First-principles data

## ZrSn3O8 (space group Pmmm)
DFT-HSE06 results
calculated lowest direct bandgap: 3.325 eV

## TaV2C2 (space group R-3m)
r2SCAN+SOC results
formation enthalpy: -0.64 eV/atom

## β-InSe
HSE06+D3 results
lattice parameter a: 4.027 Å
lattice constant c: 17.24 Å
ρ: 5.315 g/cm³
average nearest-neighbor distance ⟨d_NN⟩: 2.640 Å
distance from indium to the closest atom in its first coordination shell: 2.640 Å
longest center-to-vertex distance in the In coordination polyhedron: 2.789 Å
measured: a = 4.005, c = 16.66 Å (beta polytype, hexagonal, single crystal, X-ray diffraction), density = 5.55 g/cm³ (hexagonal)

## Li4IClBr2 (space group I-4)
DFT (LDA) results
effective mass of electrons: 0.43 mₑ

## Mg4RhNi (space group P4/mmm)
SevenNet-l3i5 (machine-learned potential) results
C44: 40.62 GPa
Poisson's ratio (Voigt–Reuss–Hill average): 0.318
longitudinal wave velocity of the polycrystalline aggregate: 4.375 km/s
polycrystalline transverse sound velocity: 2.262 km/s
Debye temperature Θ_D from the average sound velocity: 293.3 K

## BaLa2Se3 (space group P-3m1)
DFT-PBEsol results
volume: 29.4 Å³/atom

## Ir4Ni (space group R-3m)
DFT-r2SCAN results
remark: without LO-TO splitting
highest-frequency Γ mode without LO–TO splitting: 261 1/cm

## Ca2AgAlTe4 (space group I-42m)
DFT-PBEsol results
static dielectric constant κ: 8.4

## BaIn2Te3Se (space group C2)
r2SCAN+SOC results
volume: 37.0 Å³/atom

## LaYCu2 (space group Amm2)
DFT-PBEsol results
formation enthalpy: -0.16 eV/atom

## Y2Au2Ga (space group Cmmm)
DFT-HSE06 results
calculated energy gap: 0.00 eV

## CoPt8 (space group I4/mmm), at 5 GPa
DFT-r2SCAN results
remark: doubtful: two programs disagree under PBEsol
near-Fermi-level density of states (DOS, window half-width ≈ 0.2 eV): 1.018 states/eV per atom

## Ge2Si (space group Imm2)
DFT-HSE06 results
calculated energy gap: 1.07 eV

## HfGe (space group P63/mmc)
TM results
volume: 19.1 Å³/atom

## CuO (space group P42/mmc), on the lattice of AgO
DFT-PBEsol results
calculated energy gap: 0.00 eV

## TaIrZn (space group Imm2)
DFT-r2SCAN results
lowest Γ-point phonon frequency excluding acoustic modes (imaginary reported as negative): 97.30 1/cm

## MgSi (space group P21/m)
DFT-r2SCAN results
volume: 19.0 Å³/atom

## CrTiSiC3 (space group P3m1), lattice parameters set to WTiSiC3 values
vdW-DF2 results
near-Fermi-level density of states (DOS, window half-width ≈ 0.2 eV): 0.291 states/eV per atom
spin polarization near the Fermi level: 61.35 %
maximum local spin moment: 2.000 Bohr magnetons

## Sc2IrPd (space group P4/mmm)
DFT-r2SCAN results
volume: 17.2 Å³/atom

## NiSiO3 (space group R-3)
DFT-r2SCAN results
remark: without LO-TO splitting
highest-frequency Γ mode without LO–TO splitting: 790 1/cm

## Y2ZrTaAs2 (space group Immm)
WC results
calculated energy gap: 0.00 eV

## TiCuZnIn (space group Pmmm)
PET-OMAD-S (machine-learned potential) results
volume: 15.6 Å³/atom

## Rb2CaCl2Br2 (space group I4/mmm)
PET-MAD-S 1.6 (machine-learned potential) results
volume: 35.4 Å³/atom

## Na2SrSnS4 (space group I-42m)
QSGW results
calculated energy gap: 4.23 eV
measured: Na2SrSnS4 (trigonal, R3c): band gap = 3.12 eV